Crystal	Symmetry	Case	Functional	Remark	Result	observed
K2Fe2Sn2O7	P-1	-	PBE+U	-	net spin moment 0.0 Bohr magnetons per atom	-
HfZrCoP	P21/m	uniaxial strain ε = -2.25% along [100]	DFT (PBE)	-	maximum distance from Zr to its first-shell neighbors 2.816 Å; average lateral strain 0.681 %	-
alpha-Na2MoO4	-	-	BLYP	-	cell volume per atom 14 Å³ per atom	volume = 13.50 Å³/atom (298 K, diffraction)
CuSn7O8	I4mm	-	PBE+D3(BJ)	-	E_f -1.2 eV/atom	-
Ni2ZnP2O8	Fddd	-	r2SCAN meta-GGA	-	largest single-site spin moment (m_max) 1.690 μB	-
CrW3C2N2	Fmm2	-1.2% biaxial strain in the (001) plane	DFT (PBE)	-	calculated energy band gap 0.0 eV	-
Ga3AlIn2N6	P31m	uniaxial strain ε = -1.5% along [1-100]	PET-OMat-S+D3(BJ) (machine-learned potential)	-	strain-induced change in total energy 2.075 meV atom⁻¹; uniaxial stress (+ tensile, − compressive) -3.582 GPa	-
TiSiC2	P63mc	applied [1-100]–[0001] shear of +2.25%	DFT (PBE)	-	calculated energy band gap 1.0 eV	-
WO3	Cmcm	-	DFT (PBE)	doubtful	smallest first-neighbour distance of oxygen 1.779 Å	-
CaMgAsI	Pmm2	ε_biax = +3% in the (001) plane	AM05	-	strain-induced change in total energy 5.559 meV atom⁻¹; mean in-plane stress σ_∥ (positive = tensile) 0.809 GPa	-
Ni2In-type Mn2Sn	P63/mmc	-	SevenNet-l3i5 (machine-learned potential)	-	E_f 0.1 eV/atom	-
In3ScO6	R3	-	DFT (PBE)	-	E_f -2.0 eV/atom	-
NaTaN2	R-3m	-	r2SCAN meta-GGA	-	calculated energy band gap 1.6 eV	-
Pb2TiSnO6	I4/m	under an applied pressure of 8 GPa	WC	-	calculated energy band gap 2.3 eV	-
LiAg2Al	Fm-3m	-	DFT (PBEsol)	-	density of states within about 0.4 eV of the Fermi energy 0.249 states/eV per atom	-
PtCo2NiB4	Pm	-	r2SCAN meta-GGA	-	smallest first-neighbour distance of nickel 2.091 Å; maximum distance from Ni to its first-shell neighbors 2.216 Å	-
ZnSnO3	Pnma	-	B3LYP	-	calculated minimum direct band gap 3.363 eV	ZnSnO3 (R-3): band gap = 3.7 eV (powder, optical absorption)
LaTaO4	Cmc21	+3% (001) biaxial strain, out-of-plane dimension fixed	DFT (PBE)	-	calculated minimum direct band gap 3.517 eV	-
Sn2CSiO8	C2	-	DFT (PBE)	-	average nearest-neighbor distance at the 4-coordinate C site 1.406 Å	-
Ru	-	-	DFT (PBEsol)	-	density of states within about 0.2 eV of the Fermi energy 0.790 states/eV per atom; ⟨v_F⟩ 6.608 10⁵ m/s	-
fcc Zn	-	-	DFT (PBEsol)	doubtful	⟨v_F⟩ 13.96 10⁵ m/s	-
rock salt LiH	-	+2% (001) biaxial strain, out-of-plane dimension fixed	GW (G0W0@PBE)	-	calculated minimum direct band gap 4.830 eV	-
PbGe2C	R3m	-	MACE-MPA-0 (machine-learned potential)	-	cell volume per atom 21 Å³ per atom	-
CdZnSe2	P3m1	uniaxial strain ε = +1.5% along [0001]	PBE+D3(BJ)	-	average electron effective mass 0.07 mₑ	-
rock salt CsF	-	+3% (001) biaxial strain, out-of-plane dimension fixed	DFT (PBEsol)	without LO-TO splitting	highest-frequency Γ mode without LO–TO splitting 115 1/cm	CsF (Fm-3m): highest zone-centre phonon = 127 cm⁻¹ (film, far-infrared transmission)
CuO	P42/mmc	-2.4% biaxial strain in the (001) plane	DFT (PBEsol)	-	lattice strain Δd/d_0 of the (001) planes 1.928 %	-
VFeBi	F-43m	-	PET-OMat-S (machine-learned potential)	-	shear modulus (VRH average) 25.42 GPa; Hill-averaged Young's modulus 72.02 GPa; single-crystal elastic constant C11 239.1 GPa; single-crystal elastic constant C12 96.62 GPa; single-crystal elastic constant C44 10.55 GPa; ν_VRH 0.417	-
LiLaPbP2	Pmmm	ε_biax = -2.25% in the (001) plane	DFT (PBE)	-	maximum distance from Pb to its first-shell neighbors 2.958 Å; lattice strain Δd/d_0 of the (001) planes 1.224 %	-
tetragonal ZrOS	P4/nmm	-	DFT-LDA	-	cell volume per atom 13 Å³ per atom	ZrOS (P213): volume = 15.40 Å³/atom (diffraction)
InSbSe3	-	nanosheet	HSEsol	doubtful	E_vac − E_VBM 6.3 eV	-
rhombohedral AgSbTe2	-	-	DFT (PBEsol)	-	unit-cell parameter a 4.280 Å; lattice parameter c 20.39 Å; crystallographic density D_x 7.466 g/cm3; average nearest-neighbor distance 2.966 Å	a = 4.295, c = 21.073 Å (neutron powder diffraction); AgSbTe2 (Fm-3m): density = 7.12 g/cm³ (composition may be Ag19Sb29Te52)
trigonal MnBi2Se4	-	-	rev-vdW-DF2	-	calculated energy band gap 0.5 eV	-